Calculated properties

With PBEsol, we obtain for GaBAs$_2$ [R3m] a mean atomic volume of 18 Å³ per atom.

Calculations on In$_2$GaAl$_3$P$_6$ [Cm] with PBE0@PBE yield a computed smallest direct gap of 2.827 eV.

Calculations on SnO2 [Cc] with PET-MAD-S 1.6 (machine-learned potential) yield a mean atomic volume of 22 Å³ per atom. In experiments on SnO2 (P42/mnm), the volume is 11.91 Å³/atom (diffraction).

With AM05, we obtain for Lu6AuHg [Pm-3] (remark: doubtful: it includes the strain energy of another functional's geometry) a ΔE$_f$ of -0.2 eV per atom.

Calculations on cesium hexafluorobismuthate (CsBiF$_6$) [R-3] with PBE yield a static dielectric constant κ of 6.

Calculations on WZ aluminum arsenide with HSE06@PBE yield a computed band-gap energy of 2.4 eV. When AlAs (F-43m) is measured, the band gap is 2.16 eV (approximate).

Calculations on MgZnCl4 [P-4m2] (-2% uniaxial strain along [110]) with LDA yield an elastic strain energy of 0.257 meV per atom and an axial stress under uniaxial loading (tensile positive) of -0.171 GPa.

With LDA, we obtain for Sn3GeSi2N8 [Pm] (+0.75% biaxial strain in the (100) plane) an electron effective mass m* of 0.27 m0.

With PBEsol, we obtain for Sr2NbTiO6 [P4/mmm] a density of states N(E) averaged over approximately E$_F$ ± 0.2 eV of 0.189 states/eV per atom, a Hill shear modulus of 104.1 GPa, an isotropic Young's modulus in the Voigt–Reuss–Hill (VRH) scheme of 263.4 GPa, a C$_{11}$ of 372.4 GPa, a C$_{12}$ of 96.27 GPa and a C$_{13}$ of 94.80 GPa.

With PBE, we obtain for ZrSi$_2$NbN$_4$ [Cmmm] a density of states N(E) averaged over approximately E$_F$ ± 0.2 eV of 0.381 states/eV per atom.

Calculations on Mg$_2$Cd$_4$S$_3$Se$_3$ [P3m1] with r²SCAN yield an electron effective mass m* of 0.18 m0.

Calculations on Nb$_2$CN [Imma] (under uniaxial strain of -0.5% in the [100] direction) with PET-OMat-S (machine-learned potential) yield an elastic strain energy of 0.460 meV per atom and an axial stress under uniaxial loading (tensile positive) of -2.682 GPa.

With rev-vdW-DF2, we obtain for Ti4CN [I-4m2] (-1% biaxial strain in the (001) plane) a density of states N(E) averaged over approximately E$_F$ ± 0.2 eV of 0.509 states/eV per atom.

Calculations on CSi$_3$O$_8$ [C2/m] with HSE06@PBE yield a computed band-gap energy of 5.1 eV.

Calculations on BFO (BiFeO$_3$) [R3m] (external pressure of 16 GPa) with LDA+U yield a density of states N(E) averaged over approximately E$_F$ ± 0.2 eV of 0.267 states/eV per atom, a spin polarisation in the vicinity of the Fermi level of -26.84 % and a maximum local spin moment of 3.993 Bohr magnetons. Experiment gives BiFeO3 (R3c) at ambient pressure an ordered moment of 3.75 μB (for Fe).

Calculations on TiSi3O8 [Immm] with GLLB-SC yield a hole effective mass (harmonic mean over directions) of 2.054 m0.

With PBEsol, we obtain for ordered In$_{0.25}$Ga$_{0.5}$Al$_{0.25}$Sb [Pm] a Hill shear modulus of 27.39 GPa, an isotropic Young's modulus in the Voigt–Reuss–Hill (VRH) scheme of 69.46 GPa, a Poisson's ratio ν$_H$ in the Hill approximation of 0.268, a calculated Vickers hardness (empirical relation) of 4.136 GPa and a v$_L$ (polycrystal) of 4.043 km s⁻¹.

With TPSS, we obtain for CdSnSTe [R3m] an electron effective mass m* of 0.18 m0.

Calculations on ZrNbN$_2$ [Pmma] with LAK yield a density of states N(E) averaged over approximately E$_F$ ± 0.4 eV of 0.395 states/eV per atom.

With PBEsol, we obtain for GeBiInTe$_4$ [P2] (remark: doubtful: it includes the strain energy of another functional's geometry) a ΔE$_f$ of -0.1 eV per atom.

Calculations on chalcopyrite copper gallium selenide [I-42d] with PBEsol yield a mean atomic volume of 22 Å³ per atom. Experiment gives it a volume of 21.76 Å³/atom (293 K, diffraction).

With r²SCAN, we obtain for Al2AsSb [P4/mmm] (at 2 GPa) a mean atomic volume of 21 Å³ per atom.

With PBEsol, we obtain for RbMgHBr$_2$ [Pmmm] (remark: doubtful) a hole effective mass (harmonic mean over directions) of 1.469 m0.

With PBE, we obtain for niobium mononitride (NbN) [Fm-3m] a C$_{44}$ of 74.06 GPa, a Poisson's ratio ν$_H$ in the Hill approximation of 0.323, a v$_L$ (polycrystal) of 7.599 km s⁻¹, a polycrystalline shear wave velocity of 3.886 km s⁻¹ and an elastic-constant Debye temperature T$_D$ of 586.6 K. As measured, it has a C44 of 117 GPa (295 K, neutron scattering), a Poisson's ratio of 0.26 (sound velocity) and a Debye temperature of 363 K (calorimetric, heat capacity). As measured, NbN (hexagonal epsilon-NbN, P63/mmc) has a longitudinal speed of sound of 8.77 km/s (ceramic, 300 K, ultrasonic interferometry) and a transverse speed of sound of 4.91 km/s (ceramic, 300 K, ultrasonic interferometry).